Computed values

r²SCAN predicts that Pd4S (P-42_1c) has a dimensionless electron–phonon coupling (EPC) strength λ of 0.36, a relative contribution of the three lowest phonon branches to λ of 19 %, a critical temperature for superconductivity of 0.10 K, a T_c (anisotropic) of 0.12 K, a critical temperature T_c estimated with McMillan's equation of 0.12 K and a critical temperature T_c estimated with the Allen–Dynes equation of 0.12 K.
r²SCAN predicts that PtGe2 (Pnnm) has a dimensionless electron–phonon coupling (EPC) strength λ of 0.45, a relative contribution of the three lowest phonon branches to λ of 41 %, a critical temperature for superconductivity of 0.52 K, a T_c (anisotropic) of 0.58 K, a critical temperature T_c estimated with McMillan's equation of 0.63 K and a critical temperature T_c estimated with the Allen–Dynes equation of 0.64 K.
r²SCAN gives Zr3Al2 (P42/mnm) a dimensionless electron–phonon coupling (EPC) strength λ of 0.98, a relative contribution of the three lowest phonon branches to λ of 25 %, a critical temperature for superconductivity of 8.0 K, a T_c (anisotropic) of 9.3 K, a critical temperature T_c estimated with McMillan's equation of 8.3 K and a critical temperature T_c estimated with the Allen–Dynes equation of 8.7 K.
r²SCAN gives V4AlC3 MAX phase (P6_3/mmc) a dimensionless electron–phonon coupling (EPC) strength λ of 0.23, a relative contribution of the three lowest phonon branches to λ of 10 %, a critical temperature for superconductivity of 0.00 K, a T_c (anisotropic) of 0.00 K, a renormalized Sommerfeld coefficient γ_0(1 + λ_ep) of 8.9 mJ/(K² mol of formula units) and a N(E_F) for both spins of 0.38 per eV per atom.
r²SCAN gives Mg8Rh4B (Fd-3m) a dimensionless electron–phonon coupling (EPC) strength λ of 0.40, a relative contribution of the three lowest phonon branches to λ of 10 %, a critical temperature for superconductivity of 0.27 K, a T_c (anisotropic) of 0.34 K, a critical temperature T_c estimated with McMillan's equation of 0.30 K and a critical temperature T_c estimated with the Allen–Dynes equation of 0.31 K.
r²SCAN predicts that Sc3P2 (Pnma) has a dimensionless electron–phonon coupling (EPC) strength λ of 0.22, a relative contribution of the three lowest phonon branches to λ of 10 %, a critical temperature for superconductivity of 0.00 K, a T_c (anisotropic) of 0.00 K, a renormalized Sommerfeld coefficient γ_0(1 + λ_ep) of 7.2 mJ/(K² mol of formula units) and a N(E_F) for both spins of 0.50 per eV per atom.
r²SCAN gives Ba2Ni5Ge4 (C2/m) a dimensionless electron–phonon coupling (EPC) strength λ of 0.61, a relative contribution of the three lowest phonon branches to λ of 36 %, a critical temperature for superconductivity of 1.6 K, a T_c (anisotropic) of 1.9 K, a critical temperature T_c estimated with McMillan's equation of 1.8 K and a critical temperature T_c estimated with the Allen–Dynes equation of 1.9 K.
When CaPd2Ge2 (I4/mmm) is measured, the electron–phonon coupling constant is 0.51 (by McMillan's formula, inverted McMillan formula from Tc and the Debye temperature) and the superconducting temperature is 1.69 K (from the heat capacity, on a single crystal). r²SCAN gives CaPd2Ge2 (I4/mmm) a dimensionless electron–phonon coupling (EPC) strength λ of 0.60, a relative contribution of the three lowest phonon branches to λ of 52 %, a critical temperature for superconductivity of 1.7 K, a T_c (anisotropic) of 1.8 K, a critical temperature T_c estimated with McMillan's equation of 1.9 K and a critical temperature T_c estimated with the Allen–Dynes equation of 2.0 K.
r²SCAN gives Nb5Pd4P4 (I4/m) a dimensionless electron–phonon coupling (EPC) strength λ of 0.43, a relative contribution of the three lowest phonon branches to λ of 16 %, a critical temperature for superconductivity of 0.51 K, a T_c (anisotropic) of 0.60 K, a critical temperature T_c estimated with McMillan's equation of 0.59 K and a critical temperature T_c estimated with the Allen–Dynes equation of 0.60 K.
Experimentally, LaIrSi (P213) has a superconducting temperature of 2.3 K (LaIrSi (ZrOS) type). PBEsol+SOC gives LaIrSi (P213) a dimensionless electron–phonon coupling (EPC) strength λ of 0.38, a relative contribution of the three lowest phonon branches to λ of 23 %, a critical temperature for superconductivity of 0.13 K, a T_c (anisotropic) of 0.12 K, a critical temperature T_c estimated with McMillan's equation of 0.15 K and a critical temperature T_c estimated with the Allen–Dynes equation of 0.15 K.
PBEsol+SOC gives β-LiSn a dimensionless electron–phonon coupling (EPC) strength λ of 0.41, a relative contribution of the three lowest phonon branches to λ of 14 %, a critical temperature for superconductivity of 0.23 K, a T_c (anisotropic) of 0.22 K, a critical temperature T_c estimated with McMillan's equation of 0.27 K and a critical temperature T_c estimated with the Allen–Dynes equation of 0.27 K.
r²SCAN gives LaRh6Ge4 (P-6m2) a dimensionless electron–phonon coupling (EPC) strength λ of 0.25, a relative contribution of the three lowest phonon branches to λ of 13 %, a critical temperature for superconductivity of 0.00 K, a T_c (anisotropic) of 0.00 K, a renormalized Sommerfeld coefficient γ_0(1 + λ_ep) of 12 mJ/(K² mol of formula units) and a N(E_F) for both spins of 0.36 per eV per atom.